Calculated properties

Experiment gives ScGe (Cmcm) a = 4.007, b = 10.06, c = 3.762 Å (powder, diffraction, on the paper's own axes). Calculations on ScGe (space group Cmcm, #63) with GGA-PBEsol yield a crystal density of 5.258 g/cm3, a ⟨dNN⟩ of 2.664 angstrom, an a-axis lattice constant of 3.977 angstrom, a lattice parameter b of 10.00 angstrom, a lattice constant c of 3.734 angstrom and a ⟨d⟩ from the Sc site to its 15 NNs of 3.208 angstrom.